Benchmark for β-TiCl3

Lattice constant a. Experiment gives 6.27 Å (β, X-ray diffraction). Calculations give 6.176 Å with rev-vdW-DF2 and 6.18 Å with PBE+D3(BJ).

Lattice constant c. Measurements give 5.82 Å (β, X-ray diffraction). Calculations give 5.637 Å with rev-vdW-DF2 and 5.644 Å with PBE+D3(BJ).

Volume. Experiment gives 24.77 Å³/atom (diffraction). Calculations give 26.6 Å³/atom with r2SCAN+U, 23.53 Å³/atom with HSE06+D3, 24.47 Å³/atom with r2SCAN+U+rVV10, 23.34 Å³/atom with PBE+D3(BJ), 23.63 Å³/atom with rev-vdW-DF2 and 23.84 Å³/atom with r2SCAN+rVV10.